Calculated properties

r²SCAN+U predicts that Pr2MnTiO6 [P2_1/c] has a modulus of elasticity in shear of 73 GPa and a Young's modulus (Y) of 192 GPa.

r2SCAN gives CaLaPt2P2 [P-3m1] a modulus of elasticity in shear of 48 GPa and a Young's modulus (Y) of 124 GPa.

r²SCAN+U gives CaMg14NiO16 [Pmmm] a modulus of elasticity in shear of 125 GPa and a Young's modulus (Y) of 299 GPa.

r2SCAN predicts that Ag2O3 [Fdd2] has a modulus of elasticity in shear of 39 GPa and a Young's modulus (Y) of 102 GPa.

r2SCAN predicts that Cr5B6 [Cmmm] has a modulus of elasticity in shear of 218 GPa and a Young's modulus (Y) of 509 GPa.

r2SCAN predicts that Ca2Sc2Pb2O [I4/mmm] has a modulus of elasticity in shear of 41 GPa and a Young's modulus (Y) of 101 GPa.

r2SCAN predicts that Sc4SeS4 [C2/m] has a modulus of elasticity in shear of 49 GPa and a Young's modulus (Y) of 120 GPa.

r2SCAN gives Tm2Ta3Ge4 [P21/c] a modulus of elasticity in shear of 95 GPa and a Young's modulus (Y) of 236 GPa.

r2SCAN gives Zr2PdSb3 [P-4m2] a modulus of elasticity in shear of 39 GPa and a Young's modulus (Y) of 104 GPa.

r2SCAN gives Hf2Cr2C3 [C2/m] (nonmagnetic calculation) a modulus of elasticity in shear of 146 GPa and a Young's modulus (Y) of 360 GPa.

r2SCAN predicts that Gd2Ti2O7 [Fd-3m] has a modulus of elasticity in shear of 107 GPa and a Young's modulus (Y) of 273 GPa.

r²SCAN+rVV10 predicts that LiZr3In4 [I4/mmm] has a modulus of elasticity in shear of 52 GPa and a Young's modulus (Y) of 131 GPa.

r2SCAN predicts that antiperovskite Ho3InN has a modulus of elasticity in shear of 74 GPa and a Young's modulus (Y) of 177 GPa.

r²SCAN+rVV10 gives Ca2PbO4 [Pbam] a modulus of elasticity in shear of 61 GPa and a Young's modulus (Y) of 156 GPa.

r2SCAN predicts that Ba4Ag3Mn2O4S4 [Ibam] has a modulus of elasticity in shear of 41 GPa and a Young's modulus (Y) of 104 GPa.

r2SCAN gives arsenopyrite (FeAsS) a modulus of elasticity in shear of 130 GPa and a Young's modulus (Y) of 304 GPa.

r2SCAN predicts that Fe8Co2Ga [R3m] has a modulus of elasticity in shear of 85 GPa and a Young's modulus (Y) of 221 GPa.

r²SCAN+rVV10 predicts that Sb5Se8 [F-43m] has a modulus of elasticity in shear of 4 GPa and a Young's modulus (Y) of 12 GPa.

r²SCAN+rVV10 predicts that CuSe3Br [Pmna] has a modulus of elasticity in shear of 14 GPa and a Young's modulus (Y) of 35 GPa.

r²SCAN+rVV10 gives Pd2BiTe [P-6m2] a modulus of elasticity in shear of 28 GPa and a Young's modulus (Y) of 77 GPa.

r2SCAN predicts that Zn2SeS [R3m] has a modulus of elasticity in shear of 33 GPa and a Young's modulus (Y) of 85 GPa.

r2SCAN predicts that Tl2TcCl6 [Fm-3m] has a modulus of elasticity in shear of 9 GPa and a Young's modulus (Y) of 24 GPa.

r²SCAN+rVV10 predicts that SrCaZn3 [Cmcm] has a modulus of elasticity in shear of 15 GPa and a Young's modulus (Y) of 38 GPa.

r2SCAN gives LaIrO3 [Pnma] a modulus of elasticity in shear of 55 GPa and a Young's modulus (Y) of 150 GPa.

r2SCAN gives WCoB [Pnma] a modulus of elasticity in shear of 215 GPa and a Young's modulus (Y) of 536 GPa.

r²SCAN+D4 predicts that HfS2Br2 [C2/m] has a modulus of elasticity in shear of 12 GPa and a Young's modulus (Y) of 30 GPa.

r²SCAN+U predicts that Fe4OF6 [C2/c] has a modulus of elasticity in shear of 38 GPa and a Young's modulus (Y) of 102 GPa.

r2SCAN predicts that MnPd4 [I4/m] has a modulus of elasticity in shear of 53 GPa and a Young's modulus (Y) of 144 GPa.

r²SCAN+rVV10 predicts that V3Mn4Al [Im-3m] has a modulus of elasticity in shear of 85 GPa and a Young's modulus (Y) of 201 GPa.

r2SCAN gives Hf2PbC [P63/mmc] a modulus of elasticity in shear of 82.2 GPa and a Young's modulus (Y) of 205 GPa.

PBEsol predicts that A15 V3Si has a modulus of elasticity in shear of 50 GPa and a Young's modulus (Y) of 139 GPa. Experiment gives it a Young's modulus of 213 GPa (ultrasonic).

r2SCAN gives Tm4HgS2 [Cmcm] a modulus of elasticity in shear of 42 GPa and a Young's modulus (Y) of 108 GPa.